First-principles data

formula  symmetry  case  theory  remark  result  measured
La2AgSi  Fm-3m  -  HSE06  -  computed band gap 0.00 eV  -
Cu3AgO4  Pmmm  -  HSE06  doubtful: the average over energy may be far from the value at the Fermi level itself, and can even change the other way  density of states within about 0.4 eV of the Fermi level 0.359 states/eV per atom  -
MoPtTi  Cmmm  -  OFR2  -  density of states within about 0.2 eV of the Fermi level 0.896 states/eV per atom  -
mixed-valence perovskite CsAuBr3  -  -0.8% biaxial strain in the (001) plane  PBEsol  -  computed band gap 0.28 eV  unstrained CsAuBr3 (I4/mmm): band gap = 1.6 eV (optical measurement)
CdHg3Mg4S2Se6  Cm  +1% uniaxial strain along [010]  N12-SX  -  computed smallest direct gap 1.147 eV  -
Si2H7N3O2  P-1  -  rVV10  -  electron effective mass 3.03 electron masses  -
NiRh2Cu5  Pmmm  -  WC  -  density of states within about 0.2 eV of the Fermi level 1.087 states/eV per atom  -
TiMoS4  P-6m2  +2% biaxial strain in the (0001) plane, other dimensions held  r2SCAN  -  density of states within about 0.2 eV of the Fermi level 0.347 states/eV per atom  -
PtPd2Tl  P4/mmm  -  PET-OMat-S (machine-learned potential)  -  volume 17.1 Å³ per atom  -
BNH5I  Cmc21  -  LDA  -  volume 11.0 Å³ per atom  -
Zr2Ti2Si3  C2/m  -  r2SCAN  -  mean distance from the Si site to its 6 nearest neighbours 2.611 Å  -
SrCoCuZn  R3m  -  r2SCAN  doubtful: the cell is unstable against strain in DFT  elastic constant C11 65.01 GPa; elastic constant C12 129.2 GPa; elastic constant C13 14.05 GPa; elastic constant C33 88.71 GPa; elastic constant C44 -13.29 GPa  -